When MgBeZn4Se6 (P3m1) is calculated with PBEsol, the θ$_D$ from elastic constants is 279.2 K.
When HfZrAu2 (P4mm) is calculated with HSE06, the θ$_D$ from elastic constants is 271.9 K.
When MgZnSe$_2$ (Pmn2$_1$) is calculated with PBEsol, the θ$_D$ from elastic constants is 223.1 K.
When Rh2NiAl (P4/mmm) is calculated with PBEsol, the θ$_D$ from elastic constants is 437.0 K.
When InRh2Si (P4/mmm) is calculated with PBEsol, the θ$_D$ from elastic constants is 333.1 K.
We ran PBEsol on LiBeAs (P6$_3$mc) and found that its θ$_D$ from elastic constants is 564.6 K.
We ran HSE06 on BeHgCd$_2$S$_4$ (R3m) and found that its θ$_D$ from elastic constants is 213.7 K.
When C3Si5Ge8 (R3m) is calculated with PBEsol, the θ$_D$ from elastic constants is 466.1 K.
When MgAuZn$_2$ (I4/mmm) is calculated with HSE06, the θ$_D$ from elastic constants is 258.7 K.
When Cu$_2$HfS$_3$ (C2/m) is calculated with PBEsol, the θ$_D$ from elastic constants is 259.6 K.
When CaSn3Te4 (Pm-3m) is calculated with SG4, the θ$_D$ from elastic constants is 215.9 K.
We ran PBEsol on ScAl$_3$Ga$_2$N$_6$ (P3m1) and found that its θ$_D$ from elastic constants is 668.1 K.
We ran PBEsol on BaMoO4 (P21/m) and found that its θ$_D$ from elastic constants is 229.8 K. As measured, BaMoO4 (I41/a) has a Debye temperature of 295 K (calorimetric, relaxation calorimetry at very low temperatures).
We ran PBEsol on PtAu$_2$In (I-4m2) and found that its θ$_D$ from elastic constants is 168.8 K.
When WZrO$_4$ (Imm2) is calculated with PBEsol, the θ$_D$ from elastic constants is 203.2 K.
When D022 TaPt3 (I4/mmm) is calculated with HSE06, the θ$_D$ from elastic constants is 329.8 K.